ZrAl4C4 (P-3m1, #164)
functional: r2SCAN+rVV10
volume: 11.8 Å³ per atom

CsNaO (P4/nmm, #129)
functional: HSE06
volume: 22.4 Å³ per atom

RbNbS3 (Cmc21)
functional: r2SCAN+rVV10
volume: 26.7 Å³ per atom

CaNH (calcium imide) (R3m, #160)
functional: optB86b-vdW
volume: 11.1 Å³ per atom

Pt2ZnGa2Si (P-4m2, #115)
functional: PBEsol
volume: 16.7 Å³ per atom

ScAlSb2O6 (P21/c, #14)
functional: r2SCAN+rVV10
volume: 11.6 Å³ per atom

Y2Pd2Pb (P4/mbm, #127)
functional: PBE
volume: 22.9 Å³ per atom
experiment: volume = 21.95 Å³/atom (diffraction)

LuGaAlSi2 (P3m1, #156)
functional: r2SCAN
volume: 19.3 Å³ per atom

RbBiW2O8 (C2/c, #15)
functional: r2SCAN+rVV10
volume: 13.7 Å³ per atom

ZrS3 (zirconium trisulphide) (P21/m, #11)
functional: r2SCAN
volume: 21.7 Å³ per atom

Ti2Al (I4/mmm, #139)
functional: r2SCAN
volume: 16.6 Å³ per atom

Na2SnSe3 (Cmc21, #36)
functional: r2SCAN+rVV10
volume: 30.4 Å³ per atom

CuScS2 (P21/m, #11)
functional: r2SCAN
volume: 18.8 Å³ per atom
experiment: CuScS2 (P3m1): volume = 18.40 Å³/atom (diffraction)

InSnSeCl (Pmn21, #31)
functional: vdW-DF3-opt2
volume: 27.7 Å³ per atom

Y2ON (P-6m2, #187)
functional: r2SCAN
volume: 16.7 Å³ per atom

InNbS2 (R-3m, #166)
functional: r2SCAN
volume: 21.5 Å³ per atom

TlSnAs (R3m)
functional: r2SCAN+rVV10
volume: 28.5 Å³ per atom

CsAu2Bi (P4/nmm)
functional: r2SCAN+rVV10
volume: 34.1 Å³ per atom

BaPd2AsP (I4/mmm, #139)
functional: r2SCAN
volume: 20.5 Å³ per atom

CuInHfS3 (Cmcm, #63)
functional: PBE
volume: 21.4 Å³ per atom

BaPdBr6 (R-3, #148)
functional: r2SCAN
volume: 30.4 Å³ per atom

RbInGe (P63/mmc, #194)
functional: r2SCAN+rVV10
volume: 34.0 Å³ per atom

NaSrHg2Sn2 (P-6m2, #187)
functional: r2SCAN
volume: 27.1 Å³ per atom

CsCuS (Cmcm)
functional: r2SCAN+rVV10
volume: 33.6 Å³ per atom